compound & space group & system & functional & remark & result & experiment \\
\hline
ordered Sn$_{0.5}$Si$_{0.5}$STe$_{0.75}$Se$_{0.25}$ & - & free-standing 2D crystal & PET-MAD-S 1.6 (machine-learned potential) & - & E$_{form}$ -0.22 eV/atom & - \\
Ti2Pt2GeSi & R3m & neutral Ge-on-Ti antisite (site 1 of 2), 24-atom cell, from the pure elements & TPSS & doubtful: it includes the strain energy of another functional's geometry & ΔE$_f$ 2.15 eV & - \\
TiSe$_2$ & - & Sb substituting for Ti (Sb$_{\mathrm{Ti}}$) in a sheet, in-plane strain ε$_{xx}$ = ε$_{yy}$ = +3%, 8.33% Sb & DFT-PBEsol & - & density of states within about 0.4 eV of the Fermi energy 0.268 states/eV per atom & - \\
L12 Fe$_3$Ni & - & - & PET-OMat-S (machine-learned potential) & - & compression modulus 105 GPa & - \\
ordered Sn$_{0.75}$Ge$_{0.25}$O$_2$ & #65 & Sb substituting for Sn (Sb$_{\mathrm{Sn}}$) (site 2 of 2), 1 of 6 replaced & DFT (LDA) & doubtful: it includes the strain energy of another functional's geometry & ΔE$_{sub}$ 2.02 eV & - \\
YOI & #129 & - & MACE-MPA-0+D3(BJ) (machine-learned potential) & - & second-order elastic constant C$_{44}$ 6.35 GPa; VRH Poisson's ratio 0.243 & - \\
AlSb & Cmcm & (110) surface, 8.4 Å film & DFT (LDA) & - & density of states within about 0.2 eV of the Fermi energy 0.379 states/eV per atom & - \\
CuO (101) surface & #131 & t$_{film}$ = 7.7 Å & DFT-PBE & - & E$_{vac}$ − E$_F$ 5.40 eV & CuO (C2/c): work function 5.34 eV (photoelectric threshold of semiconductor, surface possibly not fully clean) \\
Ag2CuSn & P21/m & (010) surface, 4.6 Å film & DFT-PBEsol & - & density of states within about 0.2 eV of the Fermi energy 0.515 states/eV per atom & - \\
HgSnN$_2$ (11$\bar{2}$0) surface & #160 & t$_{film}$ = 7.1 Å & DFT-PBE & - & calculated E$_g$ 0.35 eV & - \\
PbZnO$_2$ & #99 & free-standing 2D crystal, 1-layer-thick film & DFT-PBE & doubtful & CBM depth below vacuum 2.48 eV & - \\
ordered In$_{0.5}$Ga$_{0.5}$Se & #164 & free-standing 2D crystal, 1-layer-thick film & r2SCAN+D4 & - & calculated minimum direct band gap 2.142 eV & - \\
In3Ga2Al3P3N5 & Cm & - & vdW-DF & - & atomic volume 17.0 Å³/atom & - \\
InGa7Se8 & - & sheet & PBE0@PBE & - & CBM depth below vacuum 3.19 eV & - \\
SiGeO4 & C2221 & - & DFT-PBEsol & doubtful: it includes the strain energy of another functional's geometry & E$_{mix}$ (ref. GeO$_2$ and SiO$_2$, both P41212) 14.78 meV/atom & - \\
ordered InAs$_{0.5}$Sb$_{0.5}$ & #115 & - & DFT (LDA) & - & lattice parameter a 4.428 Å; unit-cell edge length c 12.45 Å & - \\
wurtzite Si$_{0.5}$Ge$_{0.5}$ (10$\bar{1}$0) surface & - & slab thickness 10.2 Å, H-passivated & DFT-PBE & - & calculated E$_g$ 0.84 eV & Si0.5Ge0.5 (alloy, amorphous): optical gap 1.43 eV (film, hydrogenated a-Si,Ge:H, about 50 at.% Ge, magnetron sputtered, Tauc plot) \\
PdAuSn8 & C222 & - & DFT-PBEsol & - & atomic volume 24.2 Å³/atom & - \\
WMoS4 & R3m & - & PBE+D3(BJ) & - & calculated widest band gap in the vicinity of the Fermi level 0.823 eV; calculated HOMO-LUMO energy gap ΔE$_{HL}$ 0.823 eV & Mo0.5W0.5S2 (R3m): band gap 2.2 eV (nanostructure, 1 layer, 295 K, scanning tunnelling spectroscopy) \\
ordered Hf$_{0.5}$Ti$_{0.5}$N (001) surface & #59 & t$_{film}$ = 18.7 Å & DFT-PBE & - & nearest-neighbor distance averaged over all atoms 2.157 Å; z$_{max}$ − z$_{min}$ of the slab's atomic positions 16.91 Å; smallest interatomic separation 2.073 Å & - \\
AlIr & #166 & neutral H in an interstitial position (H$_{\mathrm{i}}$), 32-atom supercell, Al-rich conditions & PET-MAD-S 1.6 (machine-learned potential) & - & ΔE$_f$ 0.80 eV & - \\
Zr$_3$Tl & #223 & Au substituting for Tl (Au$_{\mathrm{Tl}}$), 1 of 8 replaced & DFT-PBEsol & - & density of states within about 0.4 eV of the Fermi energy 0.896 states/eV per atom & - \\
NbVO$_5$ (010) surface & #8 & t$_{film}$ = 3.7 Å & DFT (LDA) & - & CBM depth below vacuum 5.06 eV & - \\
As$_2$Te$_3$ & #12 & neutral Te vacancy defect (Vac$_{\mathrm{Te}}$) (site 1 of 3), periodic cell with 30 atoms & HSE06@PBE & doubtful & calculated HOMO-LUMO energy gap ΔE$_{HL}$ 0.265 eV & - \\
GeSi5 & P3m1 & neutral Si vacancy (site 7 of 10), 36-atom cell & PBE0 & doubtful: the moment doesn't fit the electron count, so bands are partly filled on this k-mesh & calculated HOMO-LUMO energy gap ΔE$_{HL}$ 0.000 eV; total magnetic moment per cell 2.5 Bohr magnetons; maximum spin magnetic moment on a single atom 0.171 Bohr magnetons & - \\
ordered CuIn$_{0.5}$Al$_{0.5}$O$_2$ & #12 & - & SevenNet-l3i5 (machine-learned potential) & - & compression modulus 148 GPa & - \\
hexagonal diamond Si (11$\bar{2}$0) surface & #194 & slab thickness 3.8 Å, H-passivated & GLLB-SC & - & calculated E$_g$ 4.90 eV & bulk Si (4-layer polytype, P63/mmc): band gap 1.2 eV (optical transmission) \\
Cs$_2$TiF$_6$ & #164 & - & DFT (LDA) & - & atomic volume 16.5 Å³/atom & volume 18.59 Å³/atom (295 K, diffraction) \\
FeCoSi$_2$ & #4 & - & DFT (LDA) & - & maximum spin magnetic moment on a single atom 0.696 Bohr magnetons & - \\
Fe$_2$O$_3$ & #167 & - & DFT-PBEsol & - & E$_{form}$ -1.25 eV/atom & formation enthalpy -825.5 kJ/mol (298 K) \\
zinc-blende InP & - & neutral In self-interstitial (In$_{\mathrm{i}}$), 32-atom supercell, P-rich conditions & DFT-r2SCAN & - & ΔE$_f$ 4.97 eV & - \\
palladosilicide (Pd$_2$Si) & - & (10$\bar{1}$0) surface plane, t$_{film}$ = 5.6 Å & DFT-r2SCAN & - & E$_{vac}$ − E$_F$ 4.72 eV & Pd2Si (P-62m): work function 5.1 eV \\